Calculated properties

AgIn5 in P4/mmm, Mg at the In position (site 3 of 3), 1-in-20 replacement by r2SCAN+SOC (remark: doubtful: it includes the strain energy of another functional's geometry) -> ΔE_sub -0.42 eV
Sr2Ag4TeS3 in Amm2 by BEEF-vdW (remark: doubtful: the cell and its end members may not have kept one structure) -> SrAg2Te2–SrAg2S2 mixing energy (I4/mmm endmembers as reference) 21.09 meV atom⁻¹
Zr4CrZn3 in P4/mmm by DFT (LDA) -> calculated VBM–CBM gap 0.00 eV
ordered Mg0.5Hg0.5S in Cm by DFT-HSE06 -> calculated largest eigenvalue gap in the neighborhood of the Fermi level 2.044 eV, calculated ε(lowest unoccupied) − ε(highest occupied) 2.044 eV
V3Si in C2 by DFT-r2SCAN -> length of lattice vector a 10.52 angstrom, b-axis length 9.343 angstrom, unit-cell parameter c 4.833 angstrom
ordered Zr0.25Ti0.75O2 in Cm by SevenNet-l3i5 (machine-learned potential) -> mean atomic volume 13.0 Å^3/atom
Ba2Ag6As5 in I4/mmm, neutral As vacancy (site 1 of 3), 26-atom cell by r2SCAN+SOC -> electronic density of states near the Fermi level (within about 0.4 eV) 0.264 states/eV per atom
ScGe2 in Cmcm, (001) facet, slab thickness = 7.6 Å by BEEF-vdW (remark: doubtful: it includes the strain energy of another functional's geometry) -> specific surface energy 1.06 J/m2
Sr2PtCuAl4 in Pm by DFT-PBEsol -> mean atomic volume 21.3 Å^3/atom
Cu4Zn4Al in I4/mmm, (100) surface, 7.8 Å film by MS-PBEl (remark: doubtful: it includes the strain energy of another functional's geometry) -> specific surface energy 1.35 J/m2
Nb6PtGa in I4/mmm, (100) facet, slab thickness = 9.5 Å by DFT-r2SCAN -> specific surface energy 2.09 J/m2
Y3C in Immm, (010) surface, 7.4 Å film by DFT-r2SCAN -> specific surface energy 0.85 J/m2
Pd8In2Bi in P4/mmm, neutral native In interstitial, supercell size: 33 atoms by vdW-DF2 -> electronic density of states near the Fermi level (within about 0.4 eV) 0.364 states/eV per atom
Sc4SiAsS2 in P2/m by DFT-r2SCAN -> length of lattice vector a 6.558 angstrom, b-axis length 3.775 angstrom, unit-cell parameter c 6.583 angstrom
W2HfTiSi2Ge6 in C2 by revTPSS -> electronic density of states near the Fermi level (within about 0.4 eV) 0.416 states/eV per atom
Ag9In2Bi in P4/mmm, neutral Ag monovacancy (site 2 of 4), supercell size: 24 atoms by DFT-r2SCAN -> electronic density of states near the Fermi level (within about 0.4 eV) 0.297 states/eV per atom
SrIn8 in I4/mmm, (100) facet, slab thickness = 14.7 Å by DFT (LDA) (remark: doubtful: it includes the strain energy of another functional's geometry) -> specific surface energy 0.52 J/m2
MgPtGa3 in I4mm by r2SCAN+rVV10 -> electronic density of states near the Fermi level (within about 0.2 eV) 0.319 states/eV per atom
monazite-type BiPO4 in P21/c by r2SCAN+rVV10 -> calculated largest eigenvalue gap in the neighborhood of the Fermi level 4.437 eV, calculated ε(lowest unoccupied) − ε(highest occupied) 4.437 eV [experimental value: band gap = 3.92 eV (powder, diffuse reflectance)]
InBSb2 in P3m1, (11-20) facet, slab thickness = 6.1 Å by r2SCAN+D3(BJ) -> conduction band minimum below the vacuum level 3.87 eV
Ti6FeIn2 in P-62m, neutral Fe on the In site, 27-atom host supercell, chemical potentials taken from the elemental phases by TM (remark: doubtful: it includes the strain energy of another functional's geometry) -> formation energy E_f 1.20 eV
Ga5AlN3As3 in P31m, (10-10) facet, slab thickness = 5.3 Å by r2SCAN+SOC -> IP 5.29 eV
ordered Sr0.8Ca0.2O in I4/m by rigid-ion Morse (force field) (remark: without LO-TO splitting) -> top zone-centre optical mode 436 cm⁻¹
Y6BS5 in C2/m, neutral S monovacancy (site 1 of 3), 36-atom host supercell, chemical potentials taken from the elemental phases by DFT-PBEsol -> formation energy E_f 4.41 eV
Pd8Te7Cl in Cm, close dopant pair by DFT-PBEsol (remark: doubtful) -> pair interaction energy (negative = attractive) -0.134 eV
Ca2CdSb2 in Pnma, (010) surface, 4.6 Å film by DFT-HSE06 -> IP 4.35 eV
YZn2Ge2 in Cmcm, (001) facet, slab thickness = 4.0 Å by DFT-r2SCAN (remark: doubtful) -> work function 4.35 eV
CaIn2O4 in Cmcm by DFT-HSE06 -> formation energy -2.02 eV atom⁻¹
OI-HfO2, (010) facet, slab thickness = 15.0 Å by HISS+SOC -> IP 8.79 eV
Ca2AgIn in Fm-3m by DFT-PBEsol -> electronic density of states near the Fermi level (within about 0.4 eV) 0.634 states/eV per atom
MgCd2Hg2Te5 in Imm2, (010) facet, slab thickness = 9.2 Å by optB88-vdW -> IP 5.37 eV
CsTiSeS2 in P-1, (100) facet, slab thickness = 10.8 Å by DFT-HSE06 -> IP 5.49 eV